First-principles data

crystal  space group  experiment  theory  result
hexagonal KLiSO4  -  volume = 14.12 Å³/atom (diffraction)  DFT (r2SCAN)  volume 14.1 Å3/atom
SrMg2P2  P-3m1  -  DD-r2SCANH with spin-orbit coupling  DD-r²SCANH E_g(min. direct) − E_g(fundamental) 0.88 eV